Computed values

yttrium zinc telluride (Y6ZnTe5) (space group C2/m) | r2SCAN+rVV10 | calculated band-gap energy (incl. SOC): 0.00 eV
TaNi2 (space group I4/mmm) | r2SCAN | calculated band-gap energy (incl. SOC): 0.00 eV
B2Fe5Hf2Si (space group P4/mbm) | r2SCAN | calculated band-gap energy (incl. SOC): 0.00 eV
OsB2 (space group P63/mmc) | r2SCAN | calculated band-gap energy (incl. SOC): 0.00 eV [measured: OsB2 (Pmmn): band gap = 0 eV (a metal, no gap)]